Calculated properties

Q: What does DFT-PBE give for SrZrNi2Ga2 (No. 44) (under an applied pressure of 0.5 GPa)?
A: The average volume per atom is 19.1 A^3/atom.

Measurements on unstrained SiO2 (P3121) find a volume of 12.56 Å³/atom (diffraction).
Task: estimate the PBE+D3 result for SiO2 (No. 46) ((001) plane strained biaxially by +0.5%).
Answer: average volume per atom 18.2 A^3/atom

Task: estimate the HSEsol result for Cd2ZnSTe2 (No. 156).
Answer: calculated Eg 0.61 eV

Q: What does PET-OMat-S (machine-learned potential) give for TaVS5 (I4mm)?
A: The average volume per atom is 32.2 A^3/atom.